[rev-vdW-DF2] ordered ScSn0.5Ge0.5SbTe4 in Pm: volume per atom = 30.6 Å3/atom
[LDA] vanadium tin oxide (VSnO4) in I4_1md, spins up-up-down-down: magnetic moment = 0.00 μB/atom
[GGA-PBEsol] La3TiSb5 in P63/mcm: unit-cell parameter a = 9.429 Å, unit-cell parameter c = 6.226 Å, ρ_calc = 7.436 g/cm^3, nearest-neighbor distance averaged over all atoms = 3.012 Å; vs measured: a = 9.532 Å (295 K, powder X-ray diffraction)
[LDA] C10H14N4O3 in P-1 (remark: doubtful): mh* (harmonic average over directions) = 7.506 m0
[PET-OMat-S (machine-learned potential)] intermetallic AgNi3In in P-1: volume per atom = 14.2 Å3/atom
[HSE12s] RuSn2 in Fm-3m: mean density of states in a window of roughly ±0.2 eV centred on EF = 0.626 states/eV per atom, average Fermi velocity = 7.199 10⁵ m/s, polycrystalline shear modulus in the Voigt-Reuss-Hill approximation = 31.60 GPa, VRH-averaged elastic modulus E = 87.56 GPa, stiffness matrix element C11 = 172.5 GPa, stiffness matrix element C12 = 104.8 GPa
[r²SCAN] intermetallic NbW4Mo5 in P4/mmm, -1% uniaxial strain along [001] (remark: doubtful): mean density of states in a window of roughly ±0.2 eV centred on EF = 0.569 states/eV per atom
[r²SCAN] layered perovskite Sr2VO4, +0.75% biaxial strain in the (001) plane: magnetic moment = 0.14 μB/atom
[GGA-PBEsol] CrPd8 in I4/mmm, spins alternating (001) planes: volume per atom = 14.3 Å3/atom
[r2SCAN+rVV10] niobium titanium tin sulfide (NbTiSnS6) in P3m1: heat of formation = -1.11 eV atom⁻¹
[GLLB-SC] C6Al2Cl10N2S4 in P-1, at 1.5 GPa (remark: doubtful): electron effective mass = 2.35 m0
[GGA-PBEsol] intermetallic Fe4Pt4Ni in I4/mmm, at 16 GPa: magnetic moment = 1.39 μB/atom
[GLLB-SC] sodium niobium tungsten oxide (NaNbWO6) in P-42_1m, +1% biaxial strain in the (001) plane: mh* (harmonic average over directions) = 4.568 m0
[r²SCAN] sodium manganese hafnium fluoride (NaMnHf2F11) in C2/m: magnetic moment = 0.33 μB/atom
[DD-r2SCANH] ilmenite-type magnesium metagermanate, +0.5% uniaxial strain along [0001]: calculated band-gap energy = 7.53 eV; vs measured: unstrained MgGeO3 (Pbca): optical gap 5.68 eV (polycrystal, 295 K, diffuse reflectance)
[MS1] intermetallic Zr4NbGa3 in I4/mmm: calculated band-gap energy = 0.00 eV
[r²SCAN] cobalt gallium boride (Co3Ga2B2) in Cmmm: lowest Γ-point phonon frequency excluding acoustic modes (imaginary reported as negative) = 80.23 cm-1
[GGA-PBEsol] C15 LaFe2 in Fd-3m: heat of formation = 0.10 eV atom⁻¹
[DD-RSH-CAM] radium magnesium bismuth hydride (RaMgBiH) in P3m1: calculated band-gap energy = 1.92 eV
[GGA-PBEsol] In2Al4As5Sb in P3m1: volume per atom = 25.6 Å3/atom
[GGA-PBEsol] Ba5Sb2OSe in P4/mmm (remark: without LO-TO splitting): highest phonon wavenumber at q = 0 (without LO–TO splitting) = 231 cm-1
[HSE] chalcopyrite ZnSiP2 in I-42d, -0.8% biaxial strain in the (001) plane (remark: doubtful): electron effective mass = 0.33 m0; vs measured: unstrained ZnSiP2 (I-42d): electron mass 0.11 m_e
[HSE] intermetallic V5W3Pd4 in I4mm, I4mm order with 67% unlike pairs: calculated band-gap energy = 0.00 eV
[LDA] lithium niobium vanadium selenide (Li2NbVSe4) in P-6m2: mh* (harmonic average over directions) = 0.976 m0
[LDA] C10H9IN2O in P-1: calculated direct gap Eg,dir = 3.007 eV
[LDA] Zr4NO in I4_1md (remark: doubtful: it includes the strain energy of another functional's geometry): heat of formation = -1.81 eV atom⁻¹
[rev-vdW-DF2] CdI2-type vanadium(IV) telluride: magnetic moment = 0.25 μB/atom
[r²SCAN] CuAl3As2Te2 in P-4m2: electron effective mass = 0.38 m0
[rev-vdW-DF2] SrYMg4Pt2 in Amm2, -2% uniaxial strain along [100]: mean density of states in a window of roughly ±0.2 eV centred on EF = 0.607 states/eV per atom
[MS2] GaNbO4 in Pnc2: heat of formation = -2.36 eV atom⁻¹
[EAM (force field)] intermetallic Ta3W13 in Amm2, -2% uniaxial strain along [010]: E_strained − E_unstrained = 7.396 meV per atom, uniaxial stress σ (positive in tension) = -7.276 GPa
[GGA-PBEsol] Na3Ba3Sb2Bi in P-62m (remark: doubtful: differences from other cells or methods may come from unequal k-meshes, smearings or other settings): electron effective mass = 0.18 m0